NbW3RuC5 (space group P3m1)
functional: PET-OMat-S (machine-learned potential)
volume: 11 Å³/atom

AgTi5 (space group P-6m2)
functional: HSEsol
calculated energy band gap: 0.0 eV

MoCuFeAl (space group P4mm)
functional: r2SCAN
volume: 13 Å³/atom

SnGe2Si5 (space group Pmm2), (100) in-plane biaxial strain of -3.6%, no out-of-plane cell relaxation
functional: GFN1-xTB (tight binding)
strain energy: 37.89 meV per atom
average in-plane normal stress (+ tensile, − compressive): -7.630 GPa

Mg2La4TlGaN2 (space group I4/mmm)
functional: HSE06
transverse sound velocity vt of the polycrystalline aggregate: 2.752 km/s
Debye characteristic temperature from elastic data: 317.7 K

Ba2Li3Ge (space group R-3m), on the lattice of Ba2Mg3Ge
functional: PBEsol
mean NN distance: 3.255 Å
average distance from the Li site to its 6 nearest neighbors: 3.104 Å

Ga2NSb (space group Pmc21), ε_[100] = +1.2%, uniaxial
functional: r2SCAN
lowest optical phonon frequency at Γ (imaginary shown as negative): 45.09 cm^-1

γ-gallium selenide, ε_[1-100] = -1%, uniaxial
functional: HSE06+D3
calculated energy band gap: 2.0 eV
measured: unstrained GaSe (R3m): band gap 2.0 eV

CaRh2GaGe (space group I4mm)
functional: HSE06
formation energy per atom: -0.9 eV atom⁻¹

Sb4AlNAs4 (space group I-4)
functional: r2SCAN
density of states within about 0.2 eV of the Fermi energy: 0.072 states/eV per atom

CdZn4Se4Te (space group Imm2)
functional: r2SCAN
remark: without LO-TO splitting
ω_max(Γ): 228 cm^-1

CaCuZn2 (space group R3m)
functional: PBEsol
(ρλ)_avg over directions: 9.950 10⁻¹⁶ Ω m²
ρλ figure of merit for basal-plane transport: 8.306 10⁻¹⁶ Ω m²
product of resistivity and electron mean free path along the c direction: 16.48 10⁻¹⁶ Ω m²
Hill-averaged Poisson ratio: 0.286
longitudinal sound velocity vl (polycrystalline): 4.256 km/s
transverse sound velocity vt of the polycrystalline aggregate: 2.332 km/s

Ta3Mo5 (space group Cmmm)
functional: EAM (force field)
lowest optical phonon frequency at Γ (imaginary shown as negative): 99.73 cm^-1

Zr2GaSb3 (space group P-4m2)
functional: BLYP
density of states within about 0.2 eV of the Fermi energy: 0.452 states/eV per atom

Ca2MgNSb (space group P4/mmm)
functional: SCAN
volume: 21 Å³/atom

MgHfIrGa (space group F-43m)
functional: SevenNet-0 (machine-learned potential)
formation energy per atom: -0.5 eV atom⁻¹

Cs2O8IBr (space group I-4m2)
functional: r2SCAN+D3(BJ)
volume: 21 Å³/atom

TiGaSi (space group Cmcm), (001) in-plane biaxial strain of +2.4%
functional: HISS
density of states within about 0.2 eV of the Fermi energy: 0.314 states/eV per atom
strain energy: 13.79 meV per atom
average in-plane normal stress (+ tensile, − compressive): 6.138 GPa

MgLaAgIn (space group F-43m)
functional: LDA
density of states within about 0.2 eV of the Fermi energy: 0.431 states/eV per atom
mean carrier speed at the Fermi energy: 6.404 10⁵ m/s
Voigt–Reuss–Hill shear modulus: 20.55 GPa
polycrystalline Young's modulus (Hill): 55.89 GPa
elastic stiffness c11: 87.18 GPa
elastic stiffness c12: 56.12 GPa

MgLa2Y (space group P4/mmm)
functional: PBEsol
unit-cell parameter a: 5.739 Å
c lattice constant: 3.804 Å
mass density: 5.183 g/cm3
mean NN distance: 3.442 Å

LiLuSiCO6 (space group R3)
functional: r2SCAN
formation energy per atom: -2.5 eV atom⁻¹

SbScSeSTe (space group Cm)
functional: AK13
harmonic mean of the directional hole effective masses: 0.595 m_0

NbWSSe3 (space group P3m1), at a pressure of 8 GPa
functional: GFN1-xTB (tight binding)
remark: without LO-TO splitting
ω_max(Γ): 424 cm^-1

K2GeH6 (space group Fm-3m), at the lattice parameters of K2SiH6
functional: HSE06
mean NN distance: 1.927 Å
average distance from the Ge site to its 6 nearest neighbors: 1.685 Å

ScPt2Si2 (space group C2/m)
functional: AM05
calculated energy band gap: 0.0 eV

Sr3NbSn2O9 (space group P-3m1)
functional: HSE06
remark: doubtful: the run may have ended in a false, metastable or unconverged electronic or spin state
density of states within about 0.4 eV of the Fermi energy: 0.233 states/eV per atom

MgWSe4 (space group P2/c)
functional: vdW-DF2
density of states within about 0.4 eV of the Fermi energy: 0.327 states/eV per atom

InAl3NAs3 (space group P3m1)
functional: GFN1-xTB (tight binding)
volume: 20 Å³/atom

InGaMo2O8 (space group P-3m1)
functional: r2SCAN
mass density: 4.189 g/cm3
mean NN distance: 1.868 Å
unit-cell parameter a: 5.657 Å
c lattice constant: 7.214 Å
average distance from the Ga site to its 6 nearest neighbors: 1.954 Å

Mg3HgS4 (space group P-43m)
functional: r2SCAN
me*: 0.23 m_0

Ir2CuZn (space group P4mm)
functional: HSE06
Debye characteristic temperature from elastic data: 351.8 K

NbBiO5 (space group P4/n)
functional: r2SCAN+rVV10
volume: 13 Å³/atom